Simulation summary

We ran r2SCAN on CaH2F4 [Fddd] and found that its volume is 10.5 Å³ per atom. When SrLa$_{2}$S$_{2}$F$_{4}$ [I4/mmm] is calculated with PBEsol, the static dielectric constant is 14.1. In experiments on Co0.75Mn0.25 (alloy, Fm-3m), the saturation moment per atom is 0.5 μB (magnetisation). We ran AM05 on MnCo3 [P63/mmc] and found that its net magnetic moment is 0.45 μB per atom. We ran PBEsol on Ti4N5 [I4/m] (+5.4% shear strain between [110] and [001]) (remark: doubtful: two programs disagree under PBEsol) and found that its extinction coefficient at 589 nm is 1.986. When Au$_{7}$In$_{2}$Ga$_{2}$ [C2/m] (at 10 gigapascals) is calculated with r2SCAN, the computed band gap is 0.00 eV. When LiIn$_{3}$P$_{2}$Te$_{2}$ [P-4m2] is calculated with PET-MAD-S 1.6+D3(BJ) (machine-learned potential), the shear modulus (Hill average) is 19.26 GPa, the Young's modulus (Hill average) is 50.14 GPa, the elastic constant C11 is 83.32 GPa, the elastic constant C12 is 16.70 GPa, the elastic constant C13 is 31.20 GPa and the elastic constant C33 is 56.34 GPa. We ran r2SCAN on MgMnRu$_{4}$Ga$_{2}$ [Immm] (remark: doubtful: it includes the strain energy of another functional's geometry) and found that its energy relative to the P4/mmm order with 100% unlike pairs is 2.971 meV/atom. When monoclinic SnZrHfS3Se3 [Cm, No. 8] (fixed HfZrTiS3Se3 cell) is calculated with HSE06+D3(BJ), the computed smallest direct gap is 1.425 eV and the median energy of the optical transitions is 4.902 eV.